DFT results

sinoite (Si2N2O), (010)-oriented surface, thickness t = 11.1 Å by PBEsol → ionization potential 6.61 eV
tetragonal SnO, neutral Sn self-interstitial (Sn_i), supercell size: 32 atoms by PBE+D3(BJ) → density of states within about 0.4 eV of the Fermi level 0.163 states/eV per atom
Li-Pt-In compound LiPtIn2 [Fm-3m, No. 225], neutral Li-on-In antisite defect (Li_In), 32-atom supercell, elemental reference states by PBE → defect formation energy -0.64 eV
ZrGe3Si2N8 [Imm2, No. 44] by PBE → lattice constant a 5.839 Å, lattice constant b 5.922 Å, lattice constant c 8.327 Å
Ga3NO3 [R-3m, No. 166] by PBE+D3(BJ) → calculated widest gap near the Fermi level 1.743 eV, calculated gap between filled and empty levels 1.743 eV
GaIn2P2As [P3m1, No. 156], Si-for-As substitution (Si_As) (next to 3 Ga and 1 In), dopant: Si, 25% by PBE → calculated gap between filled and empty levels 0.000 eV
BiSbSe2Te [R-3m] by rVV10 (remark: doubtful: it includes the strain energy of another functional's geometry) → energy of formation -0.21 eV per atom
Si2GeN4 [P21/m] by PET-OMat-S (machine-learned potential) → volume 11.3 Å³ per atom
Si2CGe [P63mc, No. 186], B-for-C substitution (B_C), 1/8 substitution by MACE-MPA-0 (machine-learned potential) → substitution energy -0.40 eV
Sb2Se2Te [R3m, No. 160], 2D form, 3 layers thick by HSE06@PBE (remark: doubtful) → electron affinity 4.11 eV
Co2NiSi6 (cobalt nickel silicide) [P-3m1, No. 164] by SevenNet-l3i5 (machine-learned potential) → volume 12.9 Å³ per atom
CaMgSi (calcium magnesium silicide) [Pnma, No. 62] by PBEsol → lattice constant a 7.391 Å, lattice constant b 4.406 Å, lattice constant c 8.226 Å, density 2.293 g/cm³, mean distance to the nearest neighbour 2.838 Å, shortest distance between two atoms 2.724 Å [lab value: a = 7.482, b = 4.432, c = 8.313 Å (on the paper's own axes)]
Sb [C2/m, No. 12], substitutional Sn dopant (Sn_Sb), 3.12% Sn doping, -1% biaxial strain in the (10-10) plane by PBE → density of states within about 0.4 eV of the Fermi level 0.243 states/eV per atom
alpha-AgF2 [Pbca], sheet, 1 layer by PBE+D3(BJ) → mean distance to the nearest neighbour 2.102 Å, height between the outermost atoms 1.860 Å, lattice constant a 3.901 Å, lattice constant b 5.983 Å
HfTa2C3 [I4/mmm] by LAK → density of states within about 0.4 eV of the Fermi level 0.267 states/eV per atom
CdMnTe2 [P-3m1] by MACE-MPA-0 (machine-learned potential) → volume 27.1 Å³ per atom
Nb-Rh compound NbRh [P4/mmm, No. 123], (110)-oriented surface, thickness t = 10.0 Å by r2SCAN+rVV10 → work function 4.45 eV
GaIn2As2Sb [P3m1, No. 156] by PBEsol → density of states within about 0.4 eV of the Fermi level 0.085 states/eV per atom
SiGe [Cm, No. 8], Ga-for-Si substitution (Ga_Si) (site 2 of 6), 1/18 substitution by PET-OMat-S (machine-learned potential) → substitution energy 0.30 eV
RuO2 [P42/mnm], (100) surface, 4.5 Å film by PBE → density of states within about 0.2 eV of the Fermi level 0.892 states/eV per atom
Cd2MgSe3 (cadmium magnesium selenide) [I-4m2, No. 119], (100)-oriented surface, thickness t = 8.6 Å by PBEsol → mean distance to the nearest neighbour 2.564 Å, distance between the film's outermost nuclei 6.856 Å, shortest distance between two atoms 2.517 Å
Al5BN6 [P-62m, No. 189] by HSE06@PBE → calculated band gap 3.35 eV
PbBaGe2O6 [P4/mmm, No. 123] by PBE → density of states within about 0.4 eV of the Fermi level 0.044 states/eV per atom
SnGeN2 [Ima2], (010) surface, 7.7 Å film by r2SCAN (remark: doubtful: it includes the strain energy of another functional's geometry) → surface energy 1.18 J/m²